Calculated properties

When unstrained MgSiO3 (Pbca) is measured, the volume is 10.42 Å³/atom (diffraction). With MACE-MPA-0+D3(BJ) (machine-learned potential), we obtain for rhombohedral magnesium metasilicate (MgSiO₃) (space group R32) (+1.2% uniaxial strain along [1-100]) a volume per atom of 8.8 Å³ per atom. Calculations on a two-dimensional crystal of Hf₂TiSe₆ with LDA (remark: doubtful) yield a DOS near EF (about ±0.2 eV) of 0.138 states/eV per atom. With rev-vdW-DF2, we obtain for trigonal WHfS₃Te (space group P3m1) a DOS near EF (about ±0.2 eV) of 0.562 states/eV per atom. With GFN1-xTB (tight binding), we obtain for SnGe9Si6 (space group P3m1) (remark: doubtful: the gap is so narrow that the bands may be crossed or inverted) a theoretical Eg (direct) of 0.201 eV. With LDA, we obtain for ZnCuO2 (space group P4mm) a DOS near EF (about ±0.2 eV) of 0.233 states/eV per atom and an average vF of 5.201 10⁵ m/s. With r²SCAN, we obtain for orthorhombic LaBCO (Ba₂LaCu₃O₇) (space group Pmmm) (+1.5% biaxial strain in the (001) plane) a volume per atom of 14.0 Å³ per atom. With PET-OMAD-S+D3(BJ) (machine-learned potential), we obtain for monoclinic AuInCl₄ (space group C2/m) a volume per atom of 23.7 Å³ per atom. Calculations on KLiNb2O6 (space group C2) with HSE06@PBE yield a theoretical band gap of 5.62 eV. Measurements on La3Tl (Pm-3m) find a = 5.13 Å (diffraction). Calculations on cubic La₃Tl (space group Pm3̄m) with PBE yield a density ρ of 7.851 g/cm³, a mean nearest-neighbour (NN) spacing of 3.595 Å, a lattice constant a of 5.083 Å and a ⟨dNN⟩ (Tl site, 12-fold coordination) of 3.595 Å. With PET-OMat-S (machine-learned potential), we obtain for tetragonal EuIn₂Si₂ (space group P4mm) (+2.4% uniaxial strain along [001]) a volume per atom of 29.6 Å³ per atom. With r²SCAN+D3(BJ), we obtain for Al2PSb (space group R3m) a theoretical band gap of 0.82 eV. Calculations on La5N4Sb (space group C2/m) with PET-MAD-S 1.6 (machine-learned potential) (remark: without LO-TO splitting) yield an ω_max(Γ) of 464 cm⁻¹. Calculations on cubic ordered In₀.₅Ga₀.₅ (space group Pm3̄m) with SevenNet-0 (machine-learned potential) yield a ΔEf of 0.06 eV atom⁻¹. In the lab, unstrained Cu (Fm-3m) shows a volume of 11.81 Å³/atom (diffraction). With r²SCAN, we obtain for fcc copper (+1% uniaxial strain along [111]) a volume per atom of 11.5 Å³ per atom. Calculations on BeTiCTe (space group I212121) with PET-MAD-S 1.6 (machine-learned potential) (remark: doubtful: it relaxed to a cell whose proportions differ from the given one's by over 8%) yield a ΔEf of -0.07 eV atom⁻¹. Calculations on rhombohedral AuAg₃In (space group R3m) (+0.75% biaxial strain in the (0001) plane) with r²SCAN yield a volume per atom of 18.7 Å³ per atom.